DFT results

compound; symmetry; system; experimental value; functional; remark; highest phonon wavenumber at q = 0 (without LO–TO splitting) [cm⁻¹]
Sn5GeSi4C2; Cm; +2% biaxial strain in the (001) plane, other dimensions held; -; PBEsol; without LO-TO splitting; 755
BrI2Rb3; P-3m1; -; -; SevenNet-l3i5 (machine-learned potential); without LO-TO splitting; 91
As4Ga3In4P3; R3m; -; -; PET-OMat-S (machine-learned potential); without LO-TO splitting; 339
Pd2InAl; P4/mmm; -; -; MACE-MPA-0 (machine-learned potential); without LO-TO splitting; 262
Cd2HgS2Te; Imm2; -; -; PET-OMAD-S (machine-learned potential); without LO-TO splitting; 261
stannite-type Cu2GeS4Zn; -; -; -; HISS; without LO-TO splitting; 407
scheelite O4ScV; -; +1.5% biaxial strain in the (001) plane, other dimensions held; unstrained O4ScV (I41/a): highest zone-centre phonon = 826.1 cm⁻¹ (powder, Raman); r²SCAN; without LO-TO splitting; 819
N3V5W; P3m1; -; -; PBEsol; without LO-TO splitting; 651
AlGaIn2Sb4; P-4m2; -; -; PBEsol; without LO-TO splitting; 309
CaGe; Cmcm; on the lattice of CaSn; -; PET-OMAD-S (machine-learned potential); without LO-TO splitting; 160
AuCsF6Rb; Cm; -; -; r²SCAN; without LO-TO splitting; 574
HP1-SiS2; P21/c; -; SiS2 (bulk chain structure of edge-sharing tetrahedra, Ibam): highest zone-centre phonon = 630 cm⁻¹ (Raman); PET-OMAD-S+D3(BJ) (machine-learned potential); without LO-TO splitting; 595
HfO8TiZr2; C222; -; -; PBEsol; without LO-TO splitting; 809
TiCu5; Cmmm; on the lattice of TiPt5; -; PBEsol; without LO-TO splitting; 177
SbTaTi2; P4/mmm; -; -; LDA; without LO-TO splitting; 261
RuPSe; P21/c; +2.25% biaxial strain in the (001) plane; -; PBEsol; without LO-TO splitting; 365
Cd3Mg2SSe4; R3m; +1.5% biaxial strain in the (0001) plane, other dimensions held; -; r²SCAN; without LO-TO splitting; 321
CoTe5; P2/m; at 3 GPa; -; r²SCAN; without LO-TO splitting; 225
AsBGaN; P-6m2; -; -; LDA; without LO-TO splitting; 942
VCoSi; F-43m; +2.4% biaxial strain in the (001) plane, other dimensions held; -; LDA; without LO-TO splitting; 361
Zr4PdAu; P4/mmm; -; -; PBEsol; without LO-TO splitting; 224
BaLaSi2Zn2; P-3m1; +1% biaxial strain in the (0001) plane; -; PBEsol; without LO-TO splitting; 295
orthorhombic IrV; -; -2.4% uniaxial strain along [010]; -; PBEsol; without LO-TO splitting; 323
STi; P-6m2; -; -; MACE-MPA-0 (machine-learned potential); without LO-TO splitting; 294
Al2RhZr; P4/mmm; -; -; optB88-vdW; without LO-TO splitting; 329
CoInSc2; P4/mmm; -0.5% biaxial strain in the (100) plane; -; r²SCAN; without LO-TO splitting; 267
Hf2ZrSnSe8; P3m1; +3.6% shear strain between [11-20] and [0001]; -; r2SCAN+D3(BJ); without LO-TO splitting; 267
Al4Cu3Ru; Cmmm; -; -; MACE-MPA-0 (machine-learned potential); without LO-TO splitting; 354
Ga2S2SeTeTl2; Pm; -; -; PBEsol; without LO-TO splitting; 342
L12 FePt3; Pm-3m; +1.6% biaxial strain in the (001) plane; -; MEAM (force field); "not the ground state; without LO-TO splitting"; 212
AlAuS2; P2/c; +2.25% uniaxial strain along [001]; -; r²SCAN; without LO-TO splitting; 432
Ni2Pt2V; C2/m; -; -; r²SCAN; without LO-TO splitting; 242